rock-salt NaCl (Fm-3m), at 4 GPa by GGA-PBEsol -> lattice constant a 5.385 Å, density 2.485 g/cm³, mean distance to the nearest neighbour 2.693 Å, shortest distance from Na to its first shell of neighbours 2.693 Å, longest distance from Na to its first shell of neighbours 2.693 Å, change in volume -11.00 % [lab value: NaCl (fcc, Fm-3m) at ambient pressure: a = 5.64 Å (298 K); NaCl (halite, Fm-3m) at ambient pressure: density = 2.16 g/cm³ (298 K)]
ordered Sc$_{0.5}$Ga$_{0.5}$N (P3m1), -1% (0001) biaxial strain by GGA-PBEsol -> lattice constant a 3.325 Å, lattice constant c 5.284 Å, density 4.684 g/cm³, mean distance to the nearest neighbour 1.979 Å, shortest distance from Ga to its first shell of neighbours 1.946 Å, longest distance from Ga to its first shell of neighbours 2.001 Å
hcp magnesium (P6$_3$/mmc) by GGA-PBEsol -> lattice constant a 3.170 Å, lattice constant c 5.174 Å, density 1.793 g/cm³, mean distance to the nearest neighbour 3.169 Å, mean distance from Mg to its 12 nearest neighbours 3.169 Å [lab value: a = 3.21 Å (hex), density = 1.74 g/cm³ (HCP, 298 K)]
purple plague (AuAl$_2$), under an applied pressure of 7.5 GPa by GGA-PBEsol -> lattice constant a 5.890 Å, density 8.156 g/cm³, mean distance to the nearest neighbour 2.550 Å, shortest distance from Au to its first shell of neighbours 2.550 Å, longest distance from Au to its first shell of neighbours 2.550 Å, change in volume -5.542 % [lab value: AuAl2 (face-centred cubic, Fm-3m) at ambient pressure: a = 6 Å; AuAl2 (fcc, Fm-3m) at ambient pressure: density = 7.71 g/cm³ (X-ray density from lattice constant)]
TiMoN (I-4m2) by r²SCAN -> lattice constant a 4.239 Å, lattice constant c 7.934 Å, density 7.352 g/cm³, mean distance to the nearest neighbour 2.087 Å
rock-salt lanthanum monosulfide, under an applied pressure of 0.5 GPa by GGA-PBEsol -> lattice constant a 5.795 Å, density 5.835 g/cm³, mean distance to the nearest neighbour 2.897 Å, shortest distance from La to its first shell of neighbours 2.897 Å, longest distance from La to its first shell of neighbours 2.897 Å, change in volume -0.529 % [lab value: LaS (cubic, Fm-3m) at ambient pressure: a = 5.854 Å, density = 5.61 g/cm³ (298 K)]
L11 PtCu (R-3m), +1% biaxial strain in the (0001) plane by GGA-PBEsol -> lattice constant a 2.732 Å, lattice constant c 12.59 Å, density 15.84 g/cm³, mean distance to the nearest neighbour 2.625 Å, shortest distance from Cu to its first shell of neighbours 2.625 Å, longest distance from Cu to its first shell of neighbours 2.732 Å [lab value: unstrained PtCu (L1_1 (rhombohedral, ordered), R-3m): a = 2.7, c = 12.9 Å; unstrained PtCu (hongshiite, R-3m): density = 15.75 g/cm³]
Cs2AgSbCl6 double perovskite (Fm-3m), at 4 GPa by r²SCAN -> lattice constant a 10.34 Å, density 4.259 g/cm³, mean distance to the nearest neighbour 2.794 Å, shortest distance from Sb to its first shell of neighbours 2.590 Å, longest distance from Sb to its first shell of neighbours 2.590 Å, change in volume -9.700 % [lab value: Cs2AgSbCl6 (Fm-3m) at ambient pressure: a = 10.664 Å (single crystal, 213 K, single-crystal X-ray diffraction)]
dhcp silver by GGA-PBEsol -> lattice constant a 2.854 Å, lattice constant c 9.446 Å, density 10.76 g/cm³, mean distance to the nearest neighbour 2.854 Å, shortest distance from Ag to its first shell of neighbours 2.854 Å, longest distance from Ag to its first shell of neighbours 2.879 Å [lab value: a = 2.886, c = 10 Å (diffraction); Ag (phase not stated): density = 10.5 g/cm³ (293 K, cubic)]
sphalerite (zinc sulphide) by GGA-PBEsol -> lattice constant a 5.358 Å, density 4.208 g/cm³, mean distance to the nearest neighbour 2.320 Å, mean distance from Zn to its 4 nearest neighbours 2.320 Å [lab value: a = 5.41 Å (quoted from Landolt-Börnstein), density = 4.1 g/cm³ (β (cubic), theoretical density)]
antifluorite beryllium carbide by GGA-PBEsol -> lattice constant a 4.316 Å, density 2.482 g/cm³, mean distance to the nearest neighbour 1.869 Å, shortest distance from Be to its first shell of neighbours 1.869 Å, longest distance from Be to its first shell of neighbours 1.869 Å [lab value: a = 4.343 Å (X-ray powder diffraction), density = 2.44 g/cm³ (X-ray)]
TiW2 (P-3m1) by GGA-PBEsol -> lattice constant a 4.436 Å, lattice constant c 2.746 Å, density 14.74 g/cm³, mean distance to the nearest neighbour 2.707 Å
zinc-blende indium phosphide, +0.75% (111) biaxial strain by GGA-PBEsol -> lattice constant a 5.894 Å, density 4.729 g/cm³, mean distance to the nearest neighbour 2.546 Å, shortest distance from In to its first shell of neighbours 2.546 Å, longest distance from In to its first shell of neighbours 2.555 Å, strain normal to the (111) plane -0.450 % [lab value: unstrained InP (cubic, F-43m): a = 5.869 Å; unstrained InP (sphalerite, F-43m): density = 4791 kg/m³]
δ-titanium hydride (Fm-3m) by r²SCAN -> lattice constant a 4.409 Å, density 3.865 g/cm³, mean distance to the nearest neighbour 1.909 Å, shortest distance from Ti to its first shell of neighbours 1.909 Å, longest distance from Ti to its first shell of neighbours 1.909 Å [lab value: a = 4.43 Å (δ hydride, face-centered cubic, stoichiometry close to TiH2), density = 3.75 g/cm³ (fcc)]
scheelite-type SrMoO4 (I41/a) by GGA-PBEsol -> lattice constant a 5.390 Å, lattice constant c 11.91 Å, density 4.754 g/cm³, mean distance to the nearest neighbour 1.908 Å [lab value: a = 5.39, c = 12.02 Å (tetragonal), density = 4.701 g/cm³ (tetragonal, 298 K)]
Al$_2$BP$_3$ (P3m1), -0.8% (0001) biaxial strain by GGA-PBEsol -> lattice constant a 3.606 Å, lattice constant c 9.168 Å, density 2.537 g/cm³, mean distance to the nearest neighbour 2.160 Å, shortest distance from B to its first shell of neighbours 1.966 Å, longest distance from B to its first shell of neighbours 2.166 Å
D022 TiAl3 (I4/mmm), at 3 GPa by GGA-PBEsol -> lattice constant a 3.784 Å, lattice constant c 8.480 Å, density 3.523 g/cm³, mean distance to the nearest neighbour 2.676 Å, shortest distance from Al to its first shell of neighbours 2.676 Å, longest distance from Al to its first shell of neighbours 2.842 Å [lab value: TiAl3 (D0_22, I4/mmm) at ambient pressure: density = 3.369 g/cm³; TiAl3 (I4/mmm) at ambient pressure: a = 3.854, c = 8.584 Å (diffraction)]
NiAs-type SnCu, under an applied pressure of 6 GPa by GGA-PBEsol -> lattice constant a 4.043 Å, lattice constant c 4.884 Å, density 8.753 g/cm³, mean distance to the nearest neighbour 2.538 Å, shortest distance from Sn to its first shell of neighbours 2.635 Å, longest distance from Sn to its first shell of neighbours 2.635 Å [lab value: SnCu (NiAs type, P63/mmc) at ambient pressure: a = 4.198, c = 5.096 Å (298 K)]
cubic lead(II) fluoride by GGA-PBEsol -> lattice constant a 5.892 Å, density 7.963 g/cm³, mean distance to the nearest neighbour 2.551 Å, shortest distance from F to its first shell of neighbours 2.551 Å, longest distance from F to its first shell of neighbours 2.551 Å [lab value: a = 5.93 Å (CaF2 type (C1), phase stable above 200 C), density = 7.77 g/cm³ (β, fluorite)]
rock-salt barium sulfide by GGA-PBEsol -> lattice constant a 6.343 Å, density 4.410 g/cm³, mean distance to the nearest neighbour 3.171 Å [lab value: a = 6.39 Å (rock salt), density = 4.25 g/cm³ (given as specific gravity)]
Be (beryllium) (P6$_3$/mmc), under an applied pressure of 10 GPa by GGA-PBEsol -> lattice constant a 2.198 Å, lattice constant c 3.486 Å, density 2.053 g/cm³, mean distance to the nearest neighbour 2.156 Å, shortest distance from Be to its first shell of neighbours 2.156 Å, longest distance from Be to its first shell of neighbours 2.198 Å [lab value: Be (P63/mmc) at ambient pressure: density = 1.83 g/cm³ (fibre); Be (hcp, P63/mmc) at ambient pressure: a = 2.28, c = 3.58 Å (298 K)]
NiAs-type IrSn, +0.8% (0001) biaxial strain by GGA-PBEsol -> lattice constant a 4.012 Å, lattice constant c 5.558 Å, density 13.33 g/cm³, mean distance to the nearest neighbour 2.701 Å, shortest distance from Ir to its first shell of neighbours 2.701 Å, longest distance from Ir to its first shell of neighbours 2.779 Å [lab value: unstrained IrSn (NiAs type, P63/mmc): a = 3.988, c = 5.567 Å (298 K)]
Nb (Im-3m) by GGA-PBEsol -> lattice constant a 3.267 Å, density 8.846 g/cm³, mean distance to the nearest neighbour 2.830 Å [lab value: a = 3.295 Å (bcc (A2)), density = 8.57 g/cm³ (at STP)]
LaB$_6$ (lanthanum hexaboride) (Pm-3m), under an applied pressure of 10 GPa by GGA-PBEsol -> lattice constant a 4.061 Å, density 5.053 g/cm³, mean distance to the nearest neighbour 1.812 Å, shortest distance from B to its first shell of neighbours 1.616 Å, longest distance from B to its first shell of neighbours 1.729 Å, change in volume -4.933 % [lab value: LaB6 (cubic, CsCl type, Pm-3m) at ambient pressure: a = 4.153 Å; LaB6 (cubic, Pm-3m) at ambient pressure: density = 4.76 g/cm³ (298 K)]
CaF2-type platinum dialuminide by GGA-PBEsol -> lattice constant a 5.892 Å, density 8.089 g/cm³, mean distance to the nearest neighbour 2.551 Å [lab value: a = 5.92 Å (cF12), density = 7.963 g/cm³ (X-ray)]
C15 Laves phase TaV$_2$ by GGA-PBEsol -> lattice constant a 7.047 Å, density 10.74 g/cm³, mean distance to the nearest neighbour 2.635 Å [lab value: a = 7.16 Å (MgCu2 type, neutron diffraction)]
WC-type NbN (P-6m2), +1% biaxial strain in the (11-20) plane by GGA-PBEsol -> lattice constant a 2.953 Å, lattice constant c 2.885 Å, density 8.214 g/cm³, mean distance to the nearest neighbour 2.224 Å, shortest distance from N to its first shell of neighbours 2.224 Å, longest distance from N to its first shell of neighbours 2.236 Å [lab value: unstrained NbN (NaCl type, Fm-3m): density = 8.4 g/cm³; unstrained NbN (WC type, P-6m2): a = 2.95 Å (Nb-rich limit of homogeneity range)]
Li$_2$CN$_2$ (lithium cyanamide) (I4/mmm), -3% (001) biaxial strain by GGA-PBEsol -> lattice constant a 3.548 Å, lattice constant c 8.854 Å, density 1.606 g/cm³, mean distance to the nearest neighbour 1.551 Å, shortest distance from N to its first shell of neighbours 1.233 Å, longest distance from N to its first shell of neighbours 1.233 Å [lab value: unstrained Li2CN2 (tetragonal, I4/mmm): a = 3.69, c = 8.67 Å, density = 1.51 g/cm³]
Li$_8$SnO$_6$ (octalithium stannate) (R-3) by GGA-PBEsol -> lattice constant a 5.457 Å, lattice constant c 15.28 Å, density 3.418 g/cm³, mean distance to the nearest neighbour 1.923 Å [lab value: a = 5.461, c = 15.278 Å (neutron diffraction)]
δ-titanium nitride, under an applied pressure of 3 GPa by GGA-PBEsol -> lattice constant a 4.190 Å, density 5.585 g/cm³, mean distance to the nearest neighbour 2.095 Å, shortest distance from Ti to its first shell of neighbours 2.095 Å, longest distance from Ti to its first shell of neighbours 2.095 Å, change in volume -0.967 % [lab value: TiN (Fm-3m) at ambient pressure: a = 4.244 Å, density = 5.43 g/cm³ (theoretical density)]
SrZn$_2$Sb$_2$ (P-3m1) by r²SCAN -> lattice constant a 4.507 Å, lattice constant c 7.736 Å, density 5.635 g/cm³, mean distance to the nearest neighbour 2.832 Å, shortest distance from Sr to its first shell of neighbours 3.346 Å, longest distance from Sr to its first shell of neighbours 3.346 Å [lab value: a = 4.503, c = 7.721 Å (polycrystal)]
wurtzite aluminum nitride (P6$_3$mc), -1% (0001) biaxial strain by GGA-PBEsol -> lattice constant a 3.090 Å, lattice constant c 5.026 Å, density 3.276 g/cm³, mean distance to the nearest neighbour 1.885 Å, shortest distance from N to its first shell of neighbours 1.885 Å, longest distance from N to its first shell of neighbours 1.904 Å [lab value: unstrained AlN (P63mc): density = 3.255 g/cm³ (ceramic, 98-99.8% purity); unstrained AlN (wurtzite, P63mc): a = 3.11, c = 4.97 Å]